compound & symmetry & system & experiment & method & remark & result \\
\hline
LaCoO2Se & Pmm2 & - & - & PBE & - & ΔEf -1.74 eV per atom \\
A15 V3Ga & - & +1.12% shear strain between [110] and [001] & - & LDA & - & density of states within about 0.2 eV of the Fermi energy 1.828 states/eV per atom \\
ZrV4N5 & R-3m & - & - & PBE & - & ρ_calc 6.449 g/cm3; mean nearest-neighbour (NN) spacing 2.087 angstrom; unit cell dimension a 2.996 angstrom; c-axis lattice parameter 36.29 angstrom; V-site bond length averaged over the 6 nearest neighbours 2.081 angstrom \\
TaWS4 & - & 2D slab, +1.5% uniaxial strain in its plane, at right angles to a shortest lattice vector, other dimensions held & - & PBEsol & - & density of states within about 0.2 eV of the Fermi energy 0.397 states/eV per atom; strain energy 2.737 meV/atom; σ2D (uniaxial, tensile positive) 1.962 N/m \\
GaAl3As3Sb & R3m & - & - & HSE06 & - & calculated energy gap 1.35 eV \\
Zn2SSe & P3m1 & -0.75% uniaxial strain along [0001] & - & PBEsol & - & εs 9.4 \\
SrMgSe2 & R-3m & +1.5% biaxial strain in the (0001) plane & - & GW (G₀W₀@PBE) & - & calculated Eg (direct) 3.389 eV \\
SnSi4C5 & P3m1 & +1.5% biaxial strain in the (11-20) plane, other dimensions held & - & B3LYP & - & calculated energy gap 2.07 eV \\
Ga3P2N & Cmc21 & - & - & vdW-DF-cx & - & V/N 17.3 Å³/atom \\
L21 AuAgZn2 & - & on the lattice of AuCuZn2 & - & PBEsol & - & calculated energy gap 0.00 eV \\
Cr3AgN & P-4m2 & - & - & PET-OMat-S (machine-learned potential) & doubtful & highest Gamma-point phonon wavenumber of the calculated cell 623.4 cm-1 \\
TaWN2 & Pmm2 & - & - & PBE & - & unit cell dimension a 2.890 angstrom; unit-cell parameter b 2.912 angstrom; c-axis lattice parameter 5.042 angstrom; ρ_calc 15.37 g/cm3; mean nearest-neighbour (NN) spacing 2.214 angstrom \\
In2AsSb & P3m1 & +1.5% uniaxial strain along [0001] & - & PET-OMat-S (machine-learned potential) & - & V/N 33.4 Å³/atom \\
HfNb5N6 & P-31m & - & - & LDA & - & density of states within about 0.4 eV of the Fermi energy 0.364 states/eV per atom \\
rutile GeO2 & P42/mnm & - & band gap 4.68 eV (rutile) & LDA & - & calculated energy gap 1.87 eV \\
HfZr3Se8 & P1 & - & - & PBEsol & doubtful: the gap is so narrow that the bands may be inverted & electron band mass 0.62 m_e \\
MgGeO3 & C2/m & +0.75% uniaxial strain along [100] & unstrained MgGeO3 (C2/c): volume 10.88 Å³/atom (293 K, diffraction) & PBE & - & V/N 11.4 Å³/atom \\
Sb & P4/mmm & - & Sb (R-3m): volume 30.21 Å³/atom (299 K, diffraction) & r2SCAN & - & V/N 29.4 Å³/atom \\
CdI2-type NiTe2 & - & - & - & LDA & doubtful: it includes the strain energy of another functional's geometry & E − E(Pa-3) -47.02 meV/atom \\
MnB2 & P6/mmm & - & formation enthalpy -94.14 kJ/mol (298 K) & BLYP & not the ground state & ΔEf -0.19 eV per atom \\
In2B5AlN8 & P3m1 & +1% biaxial strain in the (0001) plane & - & MACE-MPA-0 (machine-learned potential) & - & strain energy 1.795 meV/atom; average in-plane stress (tensile positive) 3.396 GPa \\
MgZn3O4 & Cc & - & - & rigid-ion Morse (force field) & - & total energy minus that of the Cm configuration in which 42% of pairs are unlike -0.258 meV/atom \\
GeSi3O8 & C2 & - & - & GLLB-SC & - & electron band mass 0.71 m_e \\
K2TaNbO6 & Amm2 & +1.5% biaxial strain in the (001) plane & unstrained KTa0.5Nb0.5O3 (alloy): band gap 3.6 eV & HSE06 & - & calculated energy gap 2.98 eV \\